Calculated properties

Crystal, Space group, Case, Functional, Remark, Result, observed
RuNi₂Si₆, Immm, -, DFT (PBE), -, electronic density of states near the Fermi level (within about 0.2 eV) 0.243 states/eV per atom; G_H 53.50 GPa; VRH-averaged elastic modulus E 143.8 GPa, -
cadmium germanium nitride, P3m1, -, SCAN, doubtful, electronic density of states near the Fermi level (within about 0.4 eV) 0.096 states/eV per atom, -
Al2CTe, R3m, "(11-20) surface, 9.0 Å film", DFT (PBEsol), -, ionization potential (IP) 4.46 eV, -
TiNbO4, Pmma, "neutral Ti vacancy, 24-atom cell", r2SCAN meta-GGA, -, mean radial displacement of the defect's first coordination shell (positive outward) 0.197 Å; largest host-atom relaxation distance 0.476 Å, -
titanium(IV) oxide(B), -, -, HSE03, -, computed band gap 4.00 eV, "band gap = 3.0 eV (TiO2 (B), n-type)"
Ni₂MnGa, I4/mmm, "(100) face, slab thickness = 3.7 Å", vdW-DF-C09, -, electronic density of states near the Fermi level (within about 0.2 eV) 0.588 states/eV per atom; spin polarization around the Fermi energy -9.30 %; largest on-site spin moment 3.937 μ_B, -
AlAg, P4/mmm, -, PBE+D3(BJ), -, volume per atom 16.2 A^3/atom, AlAg (R-3m): volume = 17.18 Å³/atom (diffraction)
CoNiSi₄, R3̄m, "neutral Co-on-Ni antisite defect (Co_Ni), 24-atom simulation cell", r2SCAN meta-GGA, -, mean radial displacement of the defect's first coordination shell (positive outward) -0.027 Å; largest host-atom relaxation distance 0.028 Å, -
LuBa₂Cu₃O₆, P4/mmm, "(101) face, slab thickness = 3.6 Å", r2SCAN meta-GGA, -, surface energy 0.99 J/m^2, -
GaAl₂P₃, Imm2, "(010) face, slab thickness = 11.6 Å", DFT (PBEsol), -, ionization potential (IP) 5.55 eV, -
PtAuSn8, C222, "(010) surface, 11.8 Å film", DFT (PBE), -, work function 4.03 eV, -
HfGeO4, C2/m, -, MACE-MPA-0 (machine-learned potential), -, volume per atom 13.1 A^3/atom, HfGeO4 (I41/a): volume = 10.34 Å³/atom (diffraction)
TaSiC₂, -, "(112̄0) slab, ~10 Å thick, indexed on the ordered crystal's axes", r2SCAN+SOC, -, work function 4.03 eV, -
Na₂ClBr, R3̄m, -, r2SCAN meta-GGA, -, ΔE_f -1.99 eV atom⁻¹, -
ZnSiSb₂, R3m, "(112̄0) face, slab thickness = 8.6 Å", DFT (PBEsol), doubtful: it includes the strain energy of another functional's geometry, surface energy 0.51 J/m^2, -
MnCoP, Pnma, "B substituting for P, 25% B", DFT (PBEsol), -, a 5.609 Å; unit-cell parameter b 3.386 Å; lattice parameter c 6.524 Å; mean dopant-site bond length (CN = 9) 2.230 Å; per-atom volume change ΔV/V_0 -4.557 %, -